Within HSE06, SrHgO$_{2}$ (R$\bar{3}$m, no. 166) is found to have a computed band gap of 4.02 eV.
Hg$_{3}$ZnTe$_{4}$ (I$\bar{4}$2m, no. 121) was studied in HSE06, where its computed band gap equals 0.47 eV.
Cu$_{2}$InAlS$_{4}$ (I$\bar{4}$, no. 82) was studied in HSE06, where its computed band gap equals 2.08 eV.
Within r2SCAN, TaNiB (P$\bar{6}$2m, no. 189) is found to have a computed band gap of 0.00 eV.
Within HSE06, Sc$_{3}$RhO$_{6}$ (R$\bar{3}$, no. 148) is found to have a computed band gap of 3.89 eV.
rock-salt stannous selenide (Fm$\bar{3}$m, no. 225) was studied in HSE06 (remark: without spin-orbit coupling), where its computed band gap equals 0.00 eV. When SnSe (B29, Pnma) is measured, the band gap is 0.88 eV.
Sr$_{3}$Ga$_{2}$O$_{6}$ (I4/mmm, no. 139) was studied in QSGW, where its computed band gap equals 4.95 eV.
LaCuTeSe (P2$_{1}$/c, no. 14) was studied in HSE06, where its computed band gap equals 1.02 eV.
Tl2Zr3Se6 (C2/m) was studied in HSE06, where its computed band gap equals 0.00 eV.
Within HSE06, Sr$_{3}$SiCl$_{2}$ (Immm, no. 71) is found to have a computed band gap of 0.41 eV.
Within r2SCANh, PbZn$_{15}$Si$_{8}$O$_{32}$ (P1, no. 1) is found to have a computed band gap of 3.46 eV.
ZnGa$_{2}$GeO$_{6}$ (R3, no. 146) was studied in HSE06, where its computed band gap equals 4.27 eV.
Ca$_{16}$Al$_{24}$Cr$_{3}$TeO$_{64}$ (I$\bar{4}$, no. 82) was studied in HSE06, where its computed band gap equals 4.15 eV.
Within G0W0 with spin-orbit coupling, cinnabar (HgS) (P3221) is found to have a computed band gap of 2.34 eV. Experiment gives HgS (P3221) a band gap of 2.1 eV (cinnabar (alpha), direct).
Within HSE06, Cs$_{4}$MgCl$_{6}$ (R$\bar{3}$c, no. 167) is found to have a computed band gap of 6.06 eV.
Al$_{2}$SbP (I$\bar{4}$2d, no. 122) was studied in HSE06, where its computed band gap equals 1.81 eV.
Within r2SCAN, Hf$_{6}$GaSb$_{2}$ (P$\bar{6}$2m, no. 189) is found to have a computed band gap of 0.00 eV.
Within QSGW, bismuth diselenide (C2/m, no. 12) is found to have a computed band gap of 1.43 eV.
Within r2SCANh, La24Ga7SbO48 (Cm) is found to have a computed band gap of 3.47 eV.
Within HSE06, Sr$_{10}$Fe$_{10}$O$_{27}$ (Pmm2, no. 25) is found to have a computed band gap of 0.00 eV.
Within rev-vdW-DF2, BiInSe3 (R-3m) (no spin) is found to have a computed band gap of 0.26 eV. Measurements on BiInSe3 (alloy, R-3m) find a band gap of 0.85 eV (film, optical).
Cd$_{2}$GeTe$_{4}$ (I$\bar{4}$, no. 82) was studied in r2SCAN+rVV10, where its computed band gap equals 0.90 eV.
Within HSE06, ZnInAlSe$_{4}$ (I$\bar{4}$, no. 82) is found to have a computed band gap of 2.43 eV.
Within r2SCAN+rVV10, calcium carbodiimide (R$\bar{3}$m, no. 166) is found to have a computed band gap of 3.92 eV.
Ba3Ga4O9 (R-3m) was studied in HSE06, where its computed band gap equals 3.81 eV.
wurtz-stannite Li$_{2}$CdGeO$_{4}$ was studied in an optimally tuned hybrid with spin-orbit coupling, where its computed band gap equals 5.38 eV.
Within r2SCAN+rVV10, LaAsS (Pnma, no. 62) is found to have a computed band gap of 0.39 eV.
Within G0W0 with spin-orbit coupling, K$_{4}$Hf$_{5}$O$_{12}$ (P$\bar{3}$m1, no. 164) is found to have a computed band gap of 5.39 eV.
Lu2ZrO5 (C2/c) was studied in DD-RSH-CAM with spin-orbit coupling, where its computed band gap equals 7.32 eV.
Tl$_{2}$Mg(CO$_{3}$)$_{2}$ (R$\bar{3}$m, no. 166) was studied in r2SCAN+rVV10, where its computed band gap equals 3.66 eV.
Within an optimally tuned hybrid with spin-orbit coupling, ZnIn2SnP4 (I-42m) is found to have a computed band gap of 1.48 eV.
W2C (P-31m) was studied in PBEsol, where its computed band gap equals 0.00 eV. Measurements on W2C (hexagonal) find a band gap of 0 eV (a metal, no gap).